First-principles data

Compound  Symmetry  Case  Functional  Remark  Result  lab value
KTl  Cmce  -  DFT (r2SCAN)  -  a-axis length 15.59 Å; b lattice parameter 15.29 Å; cell length c 8.039 Å  -
NiYbSb  F-43m  -  DFT (PBEsol)  -  a-axis length 6.261 Å  a = 6.238 Å (diffraction)
Ge3SeTe2  P3m1  -  DFT (r2SCAN)  -  a-axis length 4.101 Å; cell length c 10.93 Å  -
MgTl2ZnF6  Fm-3m  Au substituting for Zn, 1 in 4  DFT (r2SCAN)  -  a-axis length 8.286 Å; average distance from the dopant site to its 6 nearest neighbors 2.230 Å; relative change in mean atomic volume 3.177 %  -
iron monoaluminide  Pm-3m  Hg_Al, doped with 6.25% mercury  DFT (r2SCAN)  doubtful: the cells may be in different spin or electronic states, so their differences needn't come from the stated change  a-axis length 2.951 Å; average distance from the dopant site to its 8 nearest neighbors 2.655 Å; relative change in mean atomic volume 11.12 %  -
Ga2In2P3As  P1  -  DFT (r2SCAN)  -  a-axis length 4.038 Å; b lattice parameter 6.992 Å; cell length c 13.97 Å  -
GeSi2C2Sn  P1  -  DFT (r2SCAN)  -  a-axis length 4.971 Å; b lattice parameter 4.992 Å; cell length c 7.765 Å  -
Ga4GeSb2Te  I-42m  Bi substituting for Sb, 1 in 10  DFT (r2SCAN)  -  a-axis length 6.058 Å; cell length c 12.13 Å; average distance from the dopant site to its 4 nearest neighbors 2.708 Å; relative change in mean atomic volume 0.532 %  -
GaPdY2  Fm-3m  -  DFT (r2SCAN)  -  a-axis length 7.089 Å  -
NaFr2AsBr6  Fm-3m  P_As, 1 out of 4  DFT (r2SCAN)  -  a-axis length 11.15 Å; average distance from the dopant site to its 6 nearest neighbors 2.596 Å; relative change in mean atomic volume -0.679 %  -
V5Hf  P2/m  -  DFT (PBEsol)  -  a-axis length 4.453 Å; b lattice parameter 3.049 Å; cell length c 6.718 Å; crystallographic density Dx 8.357 g/cm^3; ⟨dNN⟩ 2.501 Å; mean nearest-neighbour (NN) distance of hafnium for a coordination number of 14 2.882 Å  -
In4Ga4PSb7  Pm  Pb substituting for Ga (site 1 of 4), 1 in 8  DFT (r2SCAN)  -  a-axis length 6.299 Å; b lattice parameter 4.463 Å; cell length c 17.89 Å; average distance from the dopant site to its 4 nearest neighbors 2.962 Å; relative change in mean atomic volume 2.657 %  -